DFT results

Within SevenNet-l3i5 (machine-learned potential), Cs2HgGeBr6 [#123] (-1% isotropic strain within the (001) plane) is found to have a strain energy Es of 1.054 meV/atom and a mean biaxial stress (tension positive) of -0.474 GPa.

cubic perovskite cesium lead bromide (at 1 GPa) was studied in PBE, where its computed minimum direct energy gap equals 1.619 eV.

Within PBE, Cr2FeSi2P10 [#14] is found to have a maximum local spin moment of 1.740 μB.

Ga2AlP3 [#9] was studied in LDA (remark: doubtful: it includes the strain energy of another functional's geometry), where its heat of formation equals -0.5 eV/atom.

MnFePdNi [#47] was studied in PET-OMat-S (machine-learned potential), where its G_VRH equals 56.84 GPa, its aggregate Young's modulus Y (VRH) equals 140.9 GPa, its Poisson's ratio (Hill) equals 0.240, its longitudinal sound velocity vl (polycrystalline) equals 4.335 km/s, its transverse acoustic velocity vT in polycrystalline form equals 2.537 km/s and its Debye temperature derived from elastic moduli equals 356.4 K.

Within vdW-DF-cx, AuIn3PAs3 [#38] (in the GaIn3PAs3 lattice) is found to have an electronic DOS in a window of about ±0.2 eV centered on the Fermi energy of 0.371 states/eV per atom.

Within optB88-vdW, ordered Hf0.5Zr0.5O2 [#88] is found to have a computed minimum direct energy gap of 4.304 eV.

Within PBEsol, ZnLa2O4 [I4/mmm] is found to have a Debye temperature derived from elastic moduli of 410.6 K.

Within SCAN, C11b Cr2Al [I4/mmm] (-1% uniaxial strain along [110]) is found to have a computed Eg of 0.0 eV.

tulameenite (FePt2Cu) was studied in PBEsol (remark: not the ground state), where its V/N equals 13 Å³/atom.

ordered Ge0.75Si0.25O2 [#10] was studied in PBE, where its cell length a equals 4.417 Å, its b equals 2.854 Å, its c-axis length equals 8.860 Å, its theoretical density equals 5.559 g/cc, its mean nearest-neighbour (NN) spacing equals 1.854 Å and its conventional unit-cell parameter β equals 90.40 degrees.

ordered Ge0.25Si0.75 [#115] was studied in GW (G0W0@PBE), where its computed minimum direct energy gap equals 1.114 eV.

Within GFN1-xTB (tight binding), a freestanding sheet of ordered W0.5Mo0.5SSe (remark: without LO-TO splitting) is found to have a highest optical phonon frequency at Γ of 404 cm⁻¹.

Within PBEsol, beta-sodium disulfide [#194] (remark: doubtful) is found to have an εs of 8.

Within MACE-MPA-0 (machine-learned potential), Ti3V3C4 [P3m1] is found to have a V/N of 12 Å³/atom.

δ-TiCu (+1.2% uniaxial deformation along [100]) was studied in PBEsol (remark: without LO-TO splitting), where its highest optical phonon frequency at Γ equals 246 cm⁻¹.

Within GW (G0W0@PBE), Mg2ZnO3 [#164] (-1.2% uniaxial deformation along [0001]) is found to have a computed minimum direct energy gap of 4.893 eV.

InGeSbTe4 [#119] was studied in HSEsol, where its computed Eg equals 0.0 eV.

Within PBE+D3(BJ), HgAgBrI [#156] (at 6 GPa) (remark: doubtful) is found to have a cell length a of 3.821 Å, a c-axis length of 23.57 Å and a maximum distance from Hg to its first-shell neighbors of 3.594 Å.

Within LDA, scacchite (manganese(II) chloride) (remark: not the ground state) is found to have a magnetic moment per atom of 1.7 Bohr magnetons per atom.

Sc2LaAlO6 [#146] was studied in MACE-MPA-0 (machine-learned potential), where its incompressibility equals 148 GPa.

Within HSEsol, ZrPtGe [#216] is found to have a computed Eg of 1.6 eV.

Experimentally, SiTi (Pnma) has a formation enthalpy of -145 kJ/mol (direct reaction calorimetry). Within PBE, SiTi [#119] is found to have a heat of formation of -0.3 eV/atom.

Within LDA, Co2MoVP4 [#187] is found to have a V/N of 12 Å³/atom.